Simulation summary

At the PBEsol level, BaCaNb₂O₆ (space group #123) (remark: doubtful) shows a mean density of states in a window of roughly ±0.2 eV centred on EF of 0.243 states/eV per atom.
At the PW91 level, IPTa (space group #187) shows a mean density of states in a window of roughly ±0.4 eV centred on EF of 0.561 states/eV per atom.
According to PBE, Pt3Cu (space group P-6m2) has a mean density of states in a window of roughly ±0.2 eV centred on EF of 1.091 states/eV per atom and an average Fermi velocity of 4.369 10⁵ m/s.
According to WC, NbO₈Ta₃ (space group #12) (remark: doubtful: the average over energy may be far from the value at the Fermi level itself, and can even change the other way) has a mean density of states in a window of roughly ±0.4 eV centred on EF of 0.417 states/eV per atom.
According to GFN1-xTB (tight binding), Co₂NiRuSi₈ (space group #12) (under 6 GPa) has a V/N of 14.0 A^3/atom.
At the MACE-MPA-0 (machine-learned potential) level, Co₂IrNi (space group #156) shows a Hill shear modulus of 107.7 GPa, a polycrystalline Young's modulus (Hill) of 281.2 GPa, an elastic stiffness c11 of 431.4 GPa, an elastic stiffness c12 of 196.5 GPa, an elastic stiffness c13 of 131.2 GPa and an elastic stiffness c33 of 404.1 GPa.
At the GFN1-xTB (tight binding) level, rock-salt NV (space group #225) shows a bulk modulus B of 160 GPa. Experiment gives NV (Fm-3m) a bulk modulus of 268 GPa (single crystal, film, Voigt-Reuss-Hill average of measured single-crystal elastic constants).
At the PBE+U level, Cu₅Gd₄P₇ (space group #121) shows a V/N of 17.4 A^3/atom.